Simulation summary

PBE0 predicts that MoPt2Se5Te (Cm, no. 8) has a calculated minimum direct band gap of 1.026 eV. r2SCAN gives Ag7O12Pr (Im-3, no. 204) (+1.5% [110] uniaxial strain) an atomic volume of 12.1 Å^3/atom. PBEsol+SOC predicts that Co3SiU2 (P63/mmc, no. 194) has a magnetic moment of 0.05 Bohr magnetons per atom. r²SCAN+rVV10 predicts that Ir2MgSe6 (Cmmm, no. 65) has an electronic density of states near the Fermi level (within about 0.4 eV) of 0.795 states/eV per atom. MACE-MPA-0 (machine-learned potential) gives CuLa2O2PdSb2 (P-4m2, no. 115) a VRH shear modulus G of 29.21 GPa, an isotropic Young's modulus in the Voigt–Reuss–Hill (VRH) scheme of 77.40 GPa, an elastic stiffness coefficient c11 of 112.2 GPa, an elastic stiffness coefficient c12 of 63.68 GPa, an elastic stiffness coefficient c13 of 55.43 GPa and an elastic stiffness coefficient c33 of 94.76 GPa. r²SCAN+rVV10 predicts that SZn (Cmcm, no. 63) has a formation energy per atom of -0.65 eV per atom. In experiments on SZn (sphalerite, F-43m), the formation enthalpy is -206 kJ/mol (298 K). r²SCAN+D3(BJ) predicts that C6H15N3O7 (P21, no. 4) has a cell parameter along the b axis of 5.419 angstrom, a c of 12.67 angstrom, a calculated density of 1.541 g cm⁻³, an average nearest-neighbour interatomic distance of 1.120 angstrom, a ∠(a, c) of the conventional cell of 94.49 degrees and a shortest H–neighbor distance in the first coordination shell of 1.023 angstrom. As measured, C6H15N3O7 (P21) has a = 7.851, b = 5.441, c = 12.806 Å (X-ray diffraction, on the paper's own axes). GFN1-xTB (tight binding) predicts that Pb7SSe4Te2 (R-3m, no. 166) has an atomic volume of 26.6 Å^3/atom. MACE-MPA-0 (machine-learned potential) gives Cr8Ta (I4/mmm, no. 139) (remark: without LO-TO splitting) a highest optical phonon frequency at Γ of 314 cm⁻¹. r²SCAN+D4 predicts that Al5As4Ga3Sb4 (Cm, no. 8) has an atomic volume of 26.2 Å^3/atom. PBEsol predicts that F7InKTl (Imma, no. 74) (Imm2 atomic arrangement with 0% mixed pairs) (remark: doubtful) has a hole conductivity effective mass (directional harmonic mean) of 3.816 m_0. PBEsol predicts that SrSi2 (P4332) has a lowest optical phonon frequency at Γ (imaginary shown as negative) of 62.00 cm⁻¹. r²SCAN+rVV10 predicts that GeScTe4 (Cmc21, no. 36) (under 3 GPa) has an atomic volume of 27.3 Å^3/atom. EV93 gives Hg2SnSiAs4 (Fmm2) a calculated electronic band gap of 0.00 eV. PBEsol predicts that La2Ni3 (Cmce, no. 64) (+1% [001] uniaxial strain) has an atomic volume of 18.4 Å^3/atom. Measurements on unstrained La2Ni3 (Cmce) find a volume of 19.68 Å³/atom (diffraction). PBEsol gives HgMgS3SeZn2 (Cm, no. 8) a polycrystalline transverse sound velocity of 2.103 km s⁻¹ and a θD^el of 250.1 K. r2SCAN predicts that CdS5Sr4 (I4/m, no. 87) has a formation energy per atom of -2.08 eV per atom. r2SCAN predicts that Cu4Ge2S3Se3 (Pm, no. 6) has a formation energy per atom of -0.23 eV per atom. HSE06 gives stannite Cu2HgSe4Sn (I-42m, no. 121) (-1.2% (001) biaxial strain) a calculated electronic band gap of 0.34 eV. Experimentally, unstrained Cu2HgSe4Sn (tetragonal, I-42m) has a band gap of 0.17 eV. r2SCAN predicts that GeHgLi2S3Se (Cm, no. 8) has a calculated electronic band gap of 1.84 eV. HSE06 gives orthorhombic AgCNS (Pnnm, no. 58) (-2% [001] uniaxial strain) a calculated electronic band gap of 3.58 eV. In the lab, AgCNS (C2/c) shows a band gap of 3.4 eV (powder, nanostructure, diffuse reflectance). r2SCAN predicts that In12Mn (Im-3, no. 204) has a calculated density of 7.311 g cm⁻³, an average nearest-neighbour interatomic distance of 3.118 angstrom, a length of lattice vector a of 8.666 angstrom and an average of the 11 shortest interatomic distances from the In site of 3.237 angstrom. MN12-SX gives CdF6Ni (R-3, no. 148) (-2% [0001] uniaxial strain) a calculated minimum direct band gap of 4.365 eV. r2SCAN predicts that CrOs3 (Pmmn, no. 59) has an atomic volume of 13.4 Å^3/atom. PET-OMat-S (machine-learned potential) predicts that CoCuPd2Sn4 (P3m1, no. 156) has a formation energy per atom of -0.26 eV per atom. GLLB-SC predicts that Ne (Fm-3m, no. 225) (remark: doubtful: the result may owe much to the strain of another method's geometry) has a calculated minimum direct band gap of 21.62 eV. In the lab, Ne (Fm-3m) shows a band gap of 21.58 eV (at an unstated temperature, by optical transmission, on a film). MACE-MPA-0 (machine-learned potential) predicts that Sc4PbTe3 (Pm-3m) has a VRH shear modulus G of 33.39 GPa, an isotropic Young's modulus in the Voigt–Reuss–Hill (VRH) scheme of 84.08 GPa, an elastic stiffness coefficient c11 of 138.2 GPa, an elastic stiffness coefficient c12 of 18.19 GPa, an elastic stiffness coefficient c44 of 22.07 GPa and a νH of 0.259. r2SCAN predicts that Ge2Si2Sn (Imm2, no. 44) has a length of lattice vector a of 4.061 angstrom, a cell parameter along the b axis of 4.064 angstrom, a c of 28.91 angstrom, a calculated density of 4.456 g cm⁻³ and an average nearest-neighbour interatomic distance of 2.462 angstrom. PBEsol predicts that CdBe3S3Se (Pmm2) has a VRH shear modulus G of 42.51 GPa, an isotropic Young's modulus in the Voigt–Reuss–Hill (VRH) scheme of 108.7 GPa, a νH of 0.279, a vL (polycrystal) of 6.033 km s⁻¹ and a polycrystalline transverse sound velocity of 3.342 km s⁻¹. PBEsol predicts that MnSe8Ti4 (R-3m, no. 166) has an electronic density of states near the Fermi level (within about 0.4 eV) of 0.536 states/eV per atom, a DOS spin polarization near EF of 3.58 % and a highest spin magnetic moment among all atomic sites of 3.939 μ_B. rev-vdW-DF2 gives CCl3F3Ge (C2/m, no. 12) (+2% [100] uniaxial strain) a calculated minimum direct band gap of 4.807 eV. PBEsol gives I6SnTl2 (Fm-3m, no. 225) an atomic volume of 38.3 Å^3/atom.